Simulation summary

At the PBEsol level, Fe5Zn2Si (Cmmm) (remark: not the ground state) shows a volume of 11.4 Å³ per atom.
According to HSE06, Pt4MnY2As3 (P-4m2, no. 115) (lattice fixed to that of Y2MnNi4As3) has a computed band gap of 0.00 eV.
At the HSE06 level, CsMg2Pb2As3 (Pmmm) (on the lattice of CsMg2Cd2As3) shows a computed band gap of 0.00 eV.
At the PET-MAD-S 1.6 (machine-learned potential) level, Zn6HfY5 (Immm, no. 71) shows a bulk modulus of 66 GPa.
According to r2SCAN, NiCs2F4 (I4/mmm, no. 139) has an elastic Debye temperature of 235.8 K.
According to HSE06, LaBr3 (P63/mmc, no. 194) has a computed band gap of 3.72 eV. When LaBr3 (P63/m) is measured, the band gap is 5.9 eV.
According to r2SCAN, Pt3Pd3Nb2 (Pmmm, no. 47) has a lattice constant a of 3.920 Å, a lattice constant b of 3.926 Å, a lattice constant c of 8.030 Å, a density of 14.65 g/cm³ and a mean distance to the nearest neighbour of 2.774 Å.
According to r2SCAN, LaCuN3 (R-3m) has a density of 6.910 g/cm³, a mean distance to the nearest neighbour of 2.104 Å, a lattice constant a of 5.494 Å, a lattice constant c of 6.743 Å and a mean distance from the N site to its 2 nearest neighbours of 1.944 Å.
At the r2SCAN level, Mg2BeHg9S6Te6 (Cm) shows a lattice constant a of 7.560 Å, a lattice constant b of 13.08 Å, a lattice constant c of 14.33 Å, a density of 6.716 g/cm³, a mean distance to the nearest neighbour of 2.523 Å and a β of the conventional cell of 100.1 °.
According to GLLB-SC, beta-FeSi2 (+3% biaxial strain parallel to (100)) has a mean electron mass of 4.06 electron masses.
At the optB86b-vdW+U+SOC level, TmAgTe2 (R-3m) shows a density of states within about 0.2 eV of the Fermi level of 0.935 states/eV per atom, a largest spin moment on one atom of 1.479 μB and a largest orbital moment on one atom, in size of 2.593 μB.
At the HSE06 level, Zr3C2 (P4/mbm, no. 127) shows a computed band gap of 0.00 eV.
According to MS-B86bl, CuAsSe4 (C2/c, no. 15) has a density of states within about 0.4 eV of the Fermi level of 0.215 states/eV per atom.
According to AM05, Nb5Se4 (I4/m, no. 87) has a density of states within about 0.2 eV of the Fermi level of 0.571 states/eV per atom.
At the MACE-MPA-0 (machine-learned potential) level, In3Ti2 (P4/m, no. 83) shows an elastic constant C44 of 58.15 GPa, a Poisson's ratio (Hill average) of 0.290, a longitudinal speed of sound in a polycrystal of 4.439 km/s, a transverse speed of sound in a polycrystal of 2.412 km/s and an elastic Debye temperature of 295.6 K.
At the PET-OMat-S (machine-learned potential) level, In6MoO12 (R-3) shows a lowest optical phonon at the zone centre (negative if imaginary) of 77.61 cm⁻¹.
At the MACE-MPA-0 (machine-learned potential) level, LaCa2PO6 (P21/c, no. 14) shows an energy of formation of -2.85 eV per atom.
According to RPA@r²SCAN, Ta2Si3 (C2/m) has an energy of formation of -0.26 eV per atom.
At the HSE06 level, SnTe (Pnma) (+0.8% biaxial strain in the (100) plane) shows a computed smallest direct gap of 0.988 eV. In the lab, unstrained SnTe (Fm-3m) shows a band gap of 0.2 eV.
According to PET-OMat-S (machine-learned potential), Rh2CrMg (P4/mmm, no. 123) has a bulk modulus of 135 GPa.
At the HISS+SOC level, Mg2Pb3S5 (I4/mmm, no. 139) (lattice fixed to that of Pb3Cd2S5) shows a computed band gap of 0.85 eV.
According to SOGGA, MnFe2MgN (P4/mmm) (+1% biaxial strain in the (001) plane) has a density of states within about 0.2 eV of the Fermi level of 0.794 states/eV per atom, a spin polarisation near the Fermi level of -34.57 %, a largest spin moment on one atom of 1.514 μB, a magnetocrystalline anisotropy (positive for an easy axis) of -0.019 meV/atom, a magnetocrystalline anisotropy per volume (positive for an easy axis) of -0.278 MJ/m³ and an orbital moment of the most magnetic element of 0.031 μB.
According to r2SCAN, RuLaRbCsO6 (F-43m, no. 216) has a density of 5.766 g/cm³, a mean distance to the nearest neighbour of 2.177 Å, a lattice constant a of 8.612 Å and a mean distance from the Rb site to its 12 nearest neighbours of 3.056 Å.
According to HSE06+D3, ordered Ga0.625Al0.375Te0.125Se0.875 (P3m1, no. 156) (-1.5% biaxial strain parallel to (0001)) has a strain normal to the (0001) plane of 0.758 %.
At the PBEsol level, In3B2SbAs4 (Imm2, no. 44) (uniaxial strain ∥ [100]: -1.2%) shows a density of states within about 0.2 eV of the Fermi level of 0.136 states/eV per atom and a uniaxial stress, positive in tension of -0.934 GPa.
According to PBEsol, Y3C2 (R-3m, no. 166) (at 0.5 GPa) has a density of states within about 0.2 eV of the Fermi level of 0.383 states/eV per atom.
At the r2SCAN level, Ca4SbBr5 (C2/m) shows a hole mass (harmonic mean over directions) of 0.580 m_e.
According to r2SCAN, Ag3ZnTi4Zr4 (I4mm, no. 107) has a density of 6.915 g/cm³, a mean distance to the nearest neighbour of 2.839 Å, a lattice constant a of 4.931 Å, a lattice constant c of 18.67 Å and a mean distance from the Zn site to its 14 nearest neighbours of 3.102 Å.
According to PBEsol, AuCuPdSn (Ama2) has an energy of formation of -0.23 eV per atom.
At the r2SCAN level, ZnTiN2 (I41/amd) shows a density of 5.935 g/cm³, a mean distance to the nearest neighbour of 2.077 Å, a lattice constant a of 4.205 Å, a lattice constant c of 8.941 Å and a mean distance from the Zn site to its 6 nearest neighbours of 2.208 Å.
At the PBEsol level, In7GaAs4Bi4 (Pm) shows a volume of 32.1 Å³ per atom.
According to rVV10+SOC, Ir6Hf3ScY2 (Immm, no. 71) has an energy of formation of -0.85 eV per atom.